Computed values

| crystal | space group | case | method | remark | ionization energy [eV] | lab value |
|---|---|---|---|---|---|---|
| (100)-oriented Ge1 Si3 surface | Pmn21 | H-terminated 3.9 Å slab | PBE | - | 5.6 | - |
| β-gallium monosulfide | - | two-dimensional crystal, 4L | r2SCAN | - | 6.0 | GaS (P63/mmc): ionisation energy 6.5 eV |
| (100)-oriented Ruddlesden–Popper caesium tetrachlorocadmate surface | I4/mmm | film 10.8 angstroms in thickness | PBE | - | 6.0 | - |
| (11-20)-oriented ferroelectric lithium metatantalate surface | - | film 10.3 angstroms in thickness | HSE06 | - | 7.9 | - |
| (100)-oriented tetragonal perovskite strontium hafnium oxide surface | - | film 5.7 angstroms in thickness | PBE | - | 4.9 | - |
| (11-20)-oriented S3 Se2 Zn5 surface | R3m | film 7.7 angstroms in thickness | LDA | - | 6.2 | - |
| (10-10)-oriented S1 Se2 Sn3 surface | P-3m1 | film 3.6 angstroms in thickness | LAK | - | 4.4 | - |
| (11-20)-oriented Ge1 Si1 Sn2 surface | P3m1 | H-terminated 8.4 Å slab | PBEsol | - | 4.6 | - |
| Se1 Te1 W1 | - | two-dimensional crystal | PBE | doubtful | 4.6 | - |
| Bi4Sb2S9 | - | sheet | vdW-DF-C09 | - | 6.1 | - |
| Ge2 S1 Se1 | Pmc21 | two-dimensional crystal, 1 monolayer | rev-vdW-DF2 | - | 4.8 | Ge2 S1 Se1 (alloy, Pnma): ionisation energy 5.6 eV (XPS) |
| (010)-oriented As3 Ga4 In1 Sb2 surface | Imm2 | film 8.5 angstroms in thickness | PBE+D3(BJ) | - | 4.5 | - |
| SnSeS | Imma | (110) surface, 10.6 Å film | revPBE+D3(BJ) | - | 5.7 | - |
| Al2 Se1 Te1 | - | Pb dopant on an Al site (next to 1 Al and 3 Te) in a sheet, sublattice concentration 1/18 | HSEsol | doubtful | 4.4 | - |
| CuPt-ordered InGaP2 | R3m | (11-20) surface, 6.1 Å film | HSE06@PBE | - | 5.7 | - |
| hafnium dioxide | - | (001)-oriented film, thickness ~8 Å, Zr replacing the outermost Hf atoms | HSE06@PBE | - | 6.3 | - |
| Bi1 Sb1 Te3 | P21/m | two-dimensional crystal, 2L | PBE+D3(BJ) | - | 4.8 | - |
| (110)-oriented zinc-blende cadmium(II) sulfide surface | F-43m | film 10.5 angstroms in thickness | rSCAN | - | 6.3 | CdS (phase not stated): ionisation energy 6.7 eV (single crystal, (110) face, 1x1 surface) |
| Sb2 Se1 Te2 | - | two-dimensional crystal | PBE | doubtful | 5.0 | - |
| (11-20)-oriented yttrium monoaluminate surface | R-3c | film 10.5 angstroms in thickness | PBEsol | - | 6.6 | - |
| Cd1 Cl6 Ti1 | - | two-dimensional crystal | LDA | - | 7.9 | - |
| (11-20)-oriented As3 In5 N2 surface | R3m | film 7.9 angstroms in thickness | r2SCAN | - | 5.1 | - |
| GeO2 | P43212 | (001) surface, 9.1 Å film | HSE06@PBE | - | 9.5 | - |
| (101)-oriented Ga1 Na1 Te2 surface | I4/mcm | film 10.4 angstroms in thickness | r2SCAN | - | 5.2 | - |
| Bi2 S1 Te2 | - | two-dimensional crystal | HSE06 | - | 5.9 | - |
| (001)-oriented diamond cubic elemental silicon surface | - | H-terminated 8.2 Å slab | PBE | - | 5.2 | - |
| (110)-oriented monoclinic indium digermanate surface | - | film 15.9 angstroms in thickness | PBE | - | 7.4 | - |
| (010)-oriented Sb4 Se3 Te3 surface | C2/m | film 8.3 angstroms in thickness | PBEsol | - | 4.8 | - |
| (010)-oriented aluminium oxide surface | Pbcn | film 9.6 angstroms in thickness | r2SCAN | - | 6.7 | - |
| Ge1 Sb4 Sn1 Te8 | C2/m | two-dimensional crystal, 1 monolayer | LDA | - | 4.8 | - |
| (11-20)-oriented Cd1 Se1 Te1 Zn1 surface | R3m | film 15.3 angstroms in thickness | revPBE+D3 | - | 5.3 | - |
| (0001)-oriented beta-trisilicon tetranitride surface | - | film 7.3 angstroms in thickness | r2SCAN | - | 5.9 | - |